Computed values

Q: What does PBEsol give for AuFeMn2O6 in No. 146?
A: The atomic volume is 10 Å³ per atom.

Q: What does LDA give for SrNiSnH in No. 129?
A: The atomic volume is 18 Å³ per atom.

Q: What does PBEsol give for MnFePd6 in No. 123 (ε_biax = +0.75% in the (001) plane)?
A: The atomic volume is 14 Å³ per atom.

Task: estimate the PBEsol result for ordered Si0.5Ge0.5 in No. 25.
Answer: atomic volume 21 Å³ per atom

Task: estimate the PBE result for CaMgHfGe2 in No. 65 (ε_biax = -1% in the (001) plane).
Answer: atomic volume 21 Å³ per atom

Task: estimate the PBEsol result for CaVAsO6 in No. 8.
Answer: atomic volume 14 Å³ per atom

Task: estimate the SevenNet-0+D3(BJ) (machine-learned potential) result for Au2S in No. 224.
Answer: atomic volume 24 Å³ per atom
Experimentally, it has a volume of 21.09 Å³/atom (diffraction).

Task: estimate the r²SCAN result for Zr3CoNi4Si4 in No. 6.
Answer: atomic volume 14 Å³ per atom

Q: What does PBE give for ordered Sc0.25In0.5Ga0.25N in No. 156 (under 5 GPa)?
A: The atomic volume is 14 Å³ per atom.

Task: estimate the r²SCAN result for TiNbVN3 in No. 44.
Answer: atomic volume 10 Å³ per atom

Q: What does PBE give for Pt?
A: The atomic volume is 16 Å³ per atom.
In experiments on it, the volume is 15.09 Å³/atom (diffraction).

Task: estimate the PBEsol+D3(BJ) result for calomel (HgCl) (remark: doubtful: it relaxed to a cell whose proportions differ from the given one's by over 8%).
Answer: atomic volume 23 Å³ per atom
Measurements on it find a volume of 27.35 Å³/atom (diffraction).

Q: What does PET-MAD-S 1.6 (machine-learned potential) give for SrAl4 in No. 139?
A: The atomic volume is 22 Å³ per atom.

Q: What does SevenNet-l3i5 (machine-learned potential) give for WTeMo2O12 in No. 107 (ε_biax = +2% in the (001) plane)?
A: The atomic volume is 15 Å³ per atom.

Q: What does PBEsol give for Bi2MgSnO6 in No. 123?
A: The atomic volume is 13 Å³ per atom.

Q: What does PET-MAD-S 1.6 (machine-learned potential) give for α-GeTe in No. 160 (ε_biax = +1.6% in the (0001) plane)?
A: The atomic volume is 28 Å³ per atom.
Experimentally, unstrained GeTe (Fm-3m) has a volume of 27.16 Å³/atom (diffraction).

Task: estimate the PET-OMat-S (machine-learned potential) result for LaCu2 in No. 191 (under 1 GPa).
Answer: atomic volume 20 Å³ per atom
When LaCu2 (P6/mmm) at ambient pressure is measured, the volume is 20.76 Å³/atom (diffraction).

Task: estimate the PBE result for Ti2MoVSi4 in Pmm2.
Answer: atomic volume 15 Å³ per atom

Task: estimate the PBE+D3(BJ) result for w-BN in No. 186 (+1.5% axial strain in the [0001] direction).
Answer: atomic volume 6 Å³ per atom
When unstrained BN (F-43m) is measured, the volume is 5.91 Å³/atom (diffraction).

Q: What does PBE give for BaSrRhO4 in No. 107?
A: The atomic volume is 15 Å³ per atom.

Task: estimate the LDA result for ordered Ba0.5Sr0.5H2 in No. 123.
Answer: atomic volume 18 Å³ per atom

Q: What does SevenNet-l3i5 (machine-learned potential) give for Ta3AlC2 MAX phase (-2.25% axial strain in the [0001] direction)?
A: The atomic volume is 13 Å³ per atom.
In the lab, unstrained Ta3AlC2 (P63/mmc) shows a volume of 13.18 Å³/atom (293 K, diffraction).

Task: estimate the PBEsol result for tetrataenite (NiFe) (ε_biax = -1.5% in the (001) plane).
Answer: atomic volume 11 Å³ per atom
In experiments on unstrained NiFe (P4/mmm), the volume is 11.49 Å³/atom (diffraction).

Q: What does PBEsol give for TaMoN2 in No. 187?
A: The atomic volume is 10 Å³ per atom.